Formula	Symmetry	Case	Theory	Remark	Result	measured
orthorhombic W₂Al₂BC	Amm2	-	PET-MAD-S 1.6 (machine-learned potential)	-	volume 11 Å³/atom	-
rhombohedral HfSiC₂	R3m	-	GW (G0W0 from PBE)	-	theoretical smallest direct gap 1.697 eV	-
cubic SrVO₃	Pm3̄m	(110) in-plane biaxial strain of -0.5%	PBE	-	density 5.372 g/cm³; mean distance to the nearest neighbour 2.089 Å; shortest distance from O to its first shell of neighbours 1.926 Å; longest distance from O to its first shell of neighbours 1.934 Å; strain normal to the (110) plane 0.324 %	-
orthorhombic OsRu₃B₈	Amm2	-	LDA	-	volume 9 Å³/atom	-
tetragonal YGaP₂	P4̄m2	lattice fixed to that of InGaP₂	PBEsol	-	theoretical smallest direct gap 0.232 eV	-
NaBiZr2O6	P4mm	-	PBE	-	volume 15 Å³/atom	-
monoclinic NiCu₇	C2/m	-	LDA	-	density of states within about 0.2 eV of the Fermi level 0.362 states/eV per atom; shear modulus (Hill average) 73.15 GPa; Young's modulus (Hill average) 196.4 GPa	-
tetragonal Al₃As₂Sb	I4̄m2	-	PBE	-	hole mass (harmonic mean over directions) 0.195 m_e; shear modulus (Hill average) 35.16 GPa; Young's modulus (Hill average) 88.29 GPa; elastic constant C11 114.0 GPa; elastic constant C12 23.22 GPa	-
trigonal ordered Sn₀.₃₇₅Si₀.₆₂₅	P3m1	-	PET-OMat-S (machine-learned potential)	-	shear modulus (Hill average) 28.74 GPa; Young's modulus (Hill average) 73.81 GPa; elastic constant C11 91.49 GPa; elastic constant C12 36.27 GPa; elastic constant C13 35.97 GPa; elastic constant C33 116.5 GPa	-
monoclinic Ir₂Ni₆TiSi₃	Pm	-	r2SCAN	-	density 10.20 g/cm³; mean distance to the nearest neighbour 2.346 Å; lattice constant a 5.122 Å; lattice constant b 3.762 Å; lattice constant c 7.342 Å; β of the conventional cell 90.79 °	-
Hf4SeS3Te4	-	sheet, -1% biaxial strain in its plane	MACE-MPA-0 (machine-learned potential)	-	energy relative to the unstrained cell 1.624 meV/atom; mean in-plane stress, positive in tension -0.618 N/m	-
monoclinic manganese phosphorus trisulfide	C2/m	-	HSE06	-	theoretical band gap 2.8 eV	optical gap = 2.94 eV (with localised transitions between d levels at lower energies, at 5 K)
monoclinic ordered Ge₀.₂₅Si₀.₇₅O₂	C2	(001) in-plane biaxial strain of -0.75%	PBE	-	longest distance from Ge to its first shell of neighbours 1.755 Å; strain normal to the (001) plane -0.041 %	-
trigonal ordered In₀.₇₅Ga₀.₂₅Te₀.₂₅Se₀.₇₅	P3m1	+1% strain applied along the [0001] axis	HSE06@PBE	-	theoretical smallest direct gap 1.001 eV	-
monoclinic MoCrGe₂S₂	P2/m	(001) in-plane biaxial strain of -1.5%	PBEsol	-	longest distance from S to its first shell of neighbours 2.332 Å; strain normal to the (001) plane 1.537 %	-
InAlO3	I4/mcm	-	SCAN	doubtful	hole mass (harmonic mean over directions) 2.207 m_e	-
In2SeS	-	sheet, +4% uniaxial strain in its plane, at right angles to a shortest lattice vector, other dimensions held	PBE0@PBE	-	theoretical band gap 2.9 eV	-
stannite CuZn₂GaS₄	-	+0.75% strain applied along the [001] axis	LDA	-	volume 18 Å³/atom	unstrained CuZn2GaS4 (I-42m): volume = 19.03 Å³/atom (299 K, diffraction)
rhombohedral lithium bismuthate	R3̄c	pressure: 8 GPa	HSE06+D3(BJ)	-	theoretical band gap 2.0 eV	LiBiO3 (Pccn) at ambient pressure: optical gap = 1.63 eV (diffuse reflectance)
hexagonal GaPb₃	P6₃/mmc	(0001) in-plane biaxial strain of +1%	PBE	-	volume 30 Å³/atom	-
monoclinic sodium hydroxide	-	-1.6% strain applied along the [001] axis	HSE06@PBE	-	theoretical band gap 4.6 eV	-
NiAs-type magnesium telluride	P6₃/mmc	-	SevenNet-l3i5+D3(BJ) (machine-learned potential)	-	volume 25 Å³/atom	MgTe (P63mc): volume = 32.42 Å³/atom (diffraction)
orthorhombic TlNaLi₂Cl₆	Pmm2	pressure: 4.5 GPa	PBEsol	-	theoretical smallest direct gap 0.871 eV	-
rhombohedral ordered Cs₀.₅Rb₀.₅H	R3̄m	-	RPBE	-	volume 33 Å³/atom	-
HfPbSi2O8	Pmmm	at 7.5 GPa	PBE	-	lattice constant a 2.997 Å; lattice constant b 6.463 Å; lattice constant c 6.585 Å; density 7.418 g/cm³; mean distance to the nearest neighbour 1.889 Å; mean distance from the Hf site to its 6 nearest neighbours 2.011 Å	-
InGa2As2Bi	P3m1	on the lattice of InGa2Sb2Bi	PBEsol	-	mean distance to the nearest neighbour 2.623 Å; mean distance from the As site to its 4 nearest neighbours 2.678 Å	-
rhombohedral copper zirconate	R3	-	PBEsol	not the ground state	density 5.937 g/cm³; mean distance to the nearest neighbour 2.041 Å; lattice constant a 5.334 Å; lattice constant c 13.81 Å; mean distance from the Cu site to its 6 nearest neighbours 2.114 Å	-
LiZnPS4	I-4	-	PBEsol	-	theoretical band gap 2.6 eV	band gap = 3.38 eV (powder, optical gap)
rhombohedral SnSi₆Ge₇	R3	(0001) in-plane biaxial strain of +0.8%	GFN1-xTB (tight binding)	doubtful: the result may have an error that comes from the set-up or the analysis	hole mass (harmonic mean over directions) 0.209 m_e	-
Li2AuBi	F-43m	at 7.5 GPa	PBEsol+SOC	doubtful: the k-mesh, or the interpolation on it, may be too coarse	density of states within about 0.2 eV of the Fermi level 0.083 states/eV per atom	-
tetragonal PbSiS₄	I4̄	pressure: 6 GPa	rev-vdW-DF2	-	theoretical smallest direct gap 0.409 eV	-
hexagonal ordered W₀.₅Mo₀.₅Se₂	P6̄m2	-	SevenNet-l3i5 (machine-learned potential)	doubtful: it includes the strain energy of another functional's geometry	formation energy -0.6 eV/atom	-